Simulation summary

In4AlP5 (space group I-4), (100) surface, 18.5 Å film by PBE+D3(BJ) => calculated lowest direct bandgap 1.088 eV; vs experiment: Al0.2In0.8P (P63mc): band gap = 1.8 eV (nanostructure, 300 K, broad cathodoluminescence peak assigned to the shell)
fluorite-type cobalt disilicide (space group Fm-3m) by LDA => N(E) within ~0.2 eV of EF 0.332 states/eV per atom, mean carrier speed at the Fermi energy 7.655 10⁵ m/s
SnGe4Se2Te3 (space group Cm), (010) face, 6.2 Å thick layer by HSE06@PBE (remark: doubtful) => calculated lowest direct bandgap 0.883 eV
trilead tetraoxide (space group P42/mbc) by optB86b-vdW => electron band mass 0.37 mₑ
TiSSe (space group P3m1), sheet, 3-layer slab by vdW-DF2 => N(E) within ~0.2 eV of EF 0.215 states/eV per atom
zinc-blende CdTe (space group F-43m), (110) surface, 11.7 Å film by MACE-MPA-0 (machine-learned potential) => specific surface energy 0.17 J/m²
Sb2O2BrI (space group P4mm) by PBE+D3(BJ) (remark: doubtful) => direction-averaged hole mass mh (harmonic mean) 0.576 mₑ
titanium(III) nitride (space group I4/mmm), neutral vacancy on the N sublattice, 32-atom supercell at +3% equibiaxial strain parallel to (001), Ti-rich growth conditions by PET-OMAD-S (machine-learned potential) => energy of formation -1.06 eV
SnTiCo2O6 (space group R3) by HSE06 => calculated energy band gap 3.11 eV
copper monoxide (space group P42/mmc), N on the O site, substituted fraction x = 1/16 by PBE => energy of substitution 2.61 eV
rock-salt aluminium nitride, Sn on the Al site, substituted fraction x = 1/16 by PBE (remark: doubtful: the moment doesn't fit the electron count, so bands are partly filled on this k-mesh) => total spin moment ms of the cell 0.594 μ_B, maximum local spin moment 0.120 μ_B
wurtzite lithium chloride, (11-20) face, 13.7 Å thick layer by HSE06@PBE => calculated energy band gap 7.11 eV; vs experiment: bulk LiCl (Fm-3m): band gap = 9.4 eV
TaAlLi4O6 (space group Amm2), neutral Al antisite on the Li site (5-fold site), 36-atom cell, chemical potentials of the pure elements by MACE-MPA-0+D3(BJ) (machine-learned potential) => energy of formation 0.16 eV
FeTeSe (space group Pmn21), (100) face, 5.6 Å thick layer by PET-OMAD-S (machine-learned potential) => specific surface energy 1.11 J/m²
GaAlP2Se8 (space group C2), Cl on the Se site (site 3 of 4), Cl doping level: 12.5% by PBE+D3(BJ) => total spin moment ms of the cell 1 μ_B, maximum local spin moment 0.137 μ_B
IrTiO4 (space group Cmmm), (010) face, 13.1 Å thick layer by PBE => N(E) within ~0.2 eV of EF 0.492 states/eV per atom
ordered Cd0.5Zn0.5S (space group P3m1) by HSE06@PBE => calculated maximum gap around the Fermi energy 2.429 eV, calculated energy gap between occupied and unoccupied states 2.429 eV
TiNbC2 (space group R-3m), neutral Ti-on-Nb antisite, 28-atom cell, from the pure elements by PBEsol => energy of formation -0.57 eV
3C-SiC (space group F-43m), (110) surface, 10.8 Å film, hydrogen-capped by HSE06 => ionization potential (IP) 5.73 eV
Zr2CN (space group P4/nmm) by LDA => N(E) within ~0.2 eV of EF 0.221 states/eV per atom
GaInNAs (space group P3m1), (11-20) face, 5.6 Å thick layer by PBEsol => calculated lowest direct bandgap 0.773 eV
orthorhombic platinum monosilicide by PET-OMAD-S (machine-learned potential) => V/N 14.9 Å³/atom; vs experiment: volume = 14.95 Å³/atom (diffraction)
NiCo2TiSi5 (space group Imm2), W on the Ti site, substituted fraction x = 1/4 by PBE => N(E) within ~0.4 eV of EF 0.347 states/eV per atom
ordered Hf0.5Ti0.5 (space group Cm), (010) face, 4.6 Å thick layer by PBEsol => specific surface energy 1.98 J/m²